Simulation summary

Q: What does EAM (force field) give for TiTa2W3 (#10) (-1.2% equibiaxial strain in (100))?
A: The volume per atom is 17 A^3/atom.

Q: What does PET-OMat-S (machine-learned potential) give for ordered GeSe0.5Te0.5 (#166)?
A: The volume per atom is 25 A^3/atom.

Task: estimate the PET-MAD-S 1.6+D3(BJ) (machine-learned potential) result for indium phosphide (InP) (#166).
Answer: volume per atom 25 A^3/atom
Experimentally, InP (F-43m) has a volume of 25.27 Å³/atom (diffraction).

Q: What does PBEsol give for Hf4NbN5 (#139)?
A: The volume per atom is 11 A^3/atom.